Task: estimate the HSEsol result for CsIrF<sub>6</sub> in R-3m, no. 166.
Answer: net magnetization 0.25 μB per atom

Task: estimate the r2SCAN result for Fe<sub>4</sub>Co<sub>6</sub>NiPd<sub>5</sub> in P-1, no. 2.
Answer: net magnetization 1.58 μB per atom

Q: What does PBEsol+SOC give for Ir<sub>2</sub>NiSn in P4/mmm, no. 123 (on the lattice of Co2NiSn)?
A: The net magnetization is 0.00 μB per atom.

Q: What does r2SCAN+rVV10 give for TiCo<sub>4</sub>Pt in F-43m, no. 216 (-1.5% biaxial strain in the (111) plane, other dimensions held) (remark: doubtful)?
A: The net magnetization is 1.06 μB per atom.

Task: estimate the LDA (VWN) result for FeGa<sub>2</sub>Al<sub>6</sub> in P-62m, no. 189 (spins parallel).
Answer: net magnetization 0.03 μB per atom

Task: estimate the HSE06 result for MgMn<sub>2</sub>SSe<sub>2</sub> in Imm2, no. 44 (on the lattice of MgZn2SSe2).
Answer: net magnetization 1.67 μB per atom

Task: estimate the r2SCAN+rVV10 result for OsS<sub>2</sub>Br<sub>12</sub> in C2/m, no. 12 (at 0.5 GPa).
Answer: net magnetization 0.13 μB per atom

Task: estimate the WC result for LuCr<sub>2</sub>AlO<sub>6</sub> in R3, no. 146.
Answer: net magnetization 0.60 μB per atom

Q: What does r2SCAN give for FePd<sub>7</sub> in Fm-3m, no. 225 (+2.25% biaxial strain in the (110) plane)?
A: The net magnetization is 0.74 μB per atom.

Q: What does r2SCAN give for CsCoTiO<sub>4</sub> in Cm, no. 8?
A: The net magnetization is 0.00 μB per atom.

As measured, Fe3Co3Ni4 (alloy, Fm-3m) has a saturation moment per atom of 1.459 μB (saturation magnetisation from 60-300 K extrapolated to 0 K).
Task: estimate the r2SCAN result for Fe<sub>3</sub>Co<sub>3</sub>Ni<sub>4</sub> in P3m1, no. 156.
Answer: net magnetization 1.58 μB per atom

Q: What does LDA (VWN) give for CrHgO<sub>2</sub> in R-3m, no. 166 (spins parallel)?
A: The net magnetization is 0.58 μB per atom.

Q: What does HSE06 give for VSnO<sub>4</sub> in Pmn2<sub>1</sub>, no. 31?
A: The net magnetization is 0.17 μB per atom.

Q: What does HISS give for Ti2MnSe3S3 in Cm?
A: The net magnetization is 0.33 μB per atom.

Task: estimate the HSEsol result for Pt<sub>2</sub>Ni<sub>3</sub> in I4/mmm, no. 139 (on the lattice of Pt2Ag3).
Answer: net magnetization 0.85 μB per atom

Q: What does PBEsol give for FeCoPt in Pnma, no. 62?
A: The net magnetization is 1.57 μB per atom.

Task: estimate the PBEsol result for UFeS3 in Cmcm, no. 63 (+2.4% uniaxial strain along [001]).
Answer: net magnetization 0.40 μB per atom

Task: estimate the HISS result for U2PdC2 in I4/mmm.
Answer: net magnetization 0.79 μB per atom

Task: estimate the WC result for Y<sub>3</sub>Ni<sub>2</sub>MnAl<sub>3</sub> in P-62m, no. 189 (-2.25% biaxial strain in the (0001) plane).
Answer: net magnetization 0.31 μB per atom

Task: estimate the PBEsol result for Ca<sub>2</sub>FeO<sub>3</sub>Cl in P4/nmm, no. 129 (+2% biaxial strain in the (001) plane, other dimensions held).
Answer: net magnetization 0.60 μB per atom

Task: estimate the mBJ result for RbCrI3 in C2/m.
Answer: net magnetization 0.80 μB per atom

Q: What does PBEsol give for Mn<sub>4</sub>Ru<sub>8</sub>SbAs<sub>3</sub> in Pm-3m, no. 221 (-2.25% uniaxial strain along [001])?
A: The net magnetization is 0.99 μB per atom.

Q: What does r2SCAN give for VFe<sub>6</sub>Ni<sub>7</sub> in P4/mmm, no. 123 (at 1.5 GPa)?
A: The net magnetization is 1.51 μB per atom.

Task: estimate the PBEsol result for Co<sub>3</sub>Ni<sub>2</sub>Cu in P4mm, no. 99.
Answer: net magnetization 0.98 μB per atom